First-principles data

When CsPbBr2Cl [P4/mmm] is calculated with WC, the volume is 39.4 Å³ per atom.

We ran r2SCAN on the cadmium antimonide CdSb₂ [Pna2₁] and found that its volume is 36.0 Å³ per atom.

When SnSiC₂ [P-4m2] is calculated with LDA, the volume is 12.6 Å³ per atom.

We ran MACE-MPA-0+D3(BJ) (machine-learned potential) on the barium manganese molybdenum oxide Ba₂MnMoO₆ [Fm-3m] (+1.5% biaxial strain in the (001) plane) and found that its volume is 14.4 Å³ per atom. Experimentally, unstrained Ba2MnMoO6 (Fm-3m) has a volume of 13.69 Å³/atom (diffraction).

We ran PBE on ZnSiN2 [R3m] and found that its volume is 10.8 Å³ per atom.

We ran PET-OMat-S (machine-learned potential) on rock-salt TlBr and found that its volume is 38.8 Å³ per atom. Experimentally, TlBr (Pm-3m) has a volume of 31.52 Å³/atom (diffraction).

We ran PET-MAD-S 1.6 (machine-learned potential) on Hg4Se3Te [Pmm2] and found that its volume is 31.2 Å³ per atom.

When the indium nitride InN [P-6m2] is calculated with rev-vdW-DF2, the volume is 13.7 Å³ per atom. When InN (P63mc) is measured, the volume is 15.39 Å³/atom (diffraction).

We ran MEAM (force field) on B2 NiMn [Pm-3m] (at 10 GPa) and found that its volume is 11.0 Å³ per atom. Experiment gives NiMn (P4/mmm) at ambient pressure a volume of 11.89 Å³/atom (diffraction).

When Na6ZnGe2 [C2/m] is calculated with r2SCAN, the volume is 24.6 Å³ per atom.

We ran LDA on Ge₂Si [Pmn2₁] (-3% uniaxial strain along [001]) and found that its volume is 21.0 Å³ per atom.

When Ba2CuO2Te [P4/mmm] (+1% uniaxial strain along [001]) is calculated with PBE, the volume is 23.1 Å³ per atom.

We ran PBE+D3(BJ) on TaMo₃S₅Se₃ [Pm] (+1.5% uniaxial strain along [001]) and found that its volume is 18.8 Å³ per atom.

We ran PET-MAD-S 1.6 (machine-learned potential) on CuCdInO3 [P3m1] (at 10 GPa) and found that its volume is 11.4 Å³ per atom.

When Cu3Au-type MnNi₃ (+0.5% biaxial strain in the (111) plane) is calculated with PET-OMat-S (machine-learned potential), the volume is 11.3 Å³ per atom. As measured, unstrained MnNi3 (Pm-3m) has a volume of 11.60 Å³/atom (diffraction).

When the tantalum tungsten molybdenum nitride TaW₂Mo₃N₆ [P3m1] (+0.75% biaxial strain in the (11-20) plane) is calculated with PBEsol, the volume is 11.8 Å³ per atom.